Simulation summary

Q: What does DFT-PBE give for KAuSeO6 (space group P312) (at 12 GPa) (remark: without LO-TO splitting)?
A: The highest zone-center phonon is 704 cm-1.

Q: What does DFT-r2SCAN give for B2 ScAl (space group Pm-3m) (-1.5% biaxial strain in the (001) plane) (remark: doubtful: differences from other cells or methods may come from unequal k-meshes, smearings or other settings; without LO-TO splitting)?
A: The highest zone-center phonon is 303 cm-1.

Experimentally, CO2 (alpha-CO2 (cubic), Pa-3) has a highest zone-centre phonon of 2344 cm⁻¹ (film, 65 K, infrared transmission spectroscopy).
Task: estimate the DFT-PBEsol result for CO2 (carbon dioxide) (space group No. 15) (remark: without LO-TO splitting).
Answer: highest zone-center phonon 1365 cm-1

Q: What does PBE+D3(BJ) give for AlBN2 (space group No. 187) (under an applied pressure of 3 GPa) (remark: without LO-TO splitting)?
A: The highest zone-center phonon is 1250 cm-1.

Task: estimate the PET-OMat-S (machine-learned potential) result for KGe2Br5 (space group No. 140) (remark: without LO-TO splitting).
Answer: highest zone-center phonon 225 cm-1

Experiment gives unstrained CdGeAs2 (I-42d) a highest zone-centre phonon of 273.7 cm⁻¹ (room-temperature micro-Raman).
Task: estimate the DFT-PBEsol result for chalcopyrite cadmium germanium arsenide (+0.75% (001) biaxial strain) (remark: without LO-TO splitting).
Answer: highest zone-center phonon 260 cm-1

Task: estimate the PBE+D3(BJ) result for Sb2S3 (space group R-3m) (+2.4% biaxial strain in the (0001) plane, other dimensions held) (remark: without LO-TO splitting).
Answer: highest zone-center phonon 271 cm-1

As measured, CsCl (Pm-3m) has a highest zone-centre phonon of 101 cm⁻¹ (film, far-infrared transmission).
Task: estimate the PET-OMat-S (machine-learned potential) result for B2 cesium chloride (+1.5% (001) biaxial strain, out-of-plane dimension fixed) (remark: without LO-TO splitting).
Answer: highest zone-center phonon 66 cm-1

Q: What does DFT-PBEsol give for rocksalt scandium monosulfide (space group No. 225) (remark: without LO-TO splitting)?
A: The highest zone-center phonon is 325 cm-1.

As measured, Ge (P63/mmc) has a highest zone-centre phonon of 299 cm⁻¹ (4-layer polytype, powder, Raman).
Task: estimate the DFT-PBE result for hexagonal-diamond Ge (space group P63/mmc) (remark: without LO-TO splitting).
Answer: highest zone-center phonon 273 cm-1

Task: estimate the PET-OMat-S (machine-learned potential) result for LaPd2Si3 (space group P6/mmm) (on the lattice of LaPd2Ga3) (remark: without LO-TO splitting).
Answer: highest zone-center phonon 275 cm-1

Task: estimate the DFT-PBEsol result for chalcopyrite LiInTe2 (space group I-42d) (+3% biaxial strain in the (001) plane) (remark: without LO-TO splitting).
Answer: highest zone-center phonon 310 cm-1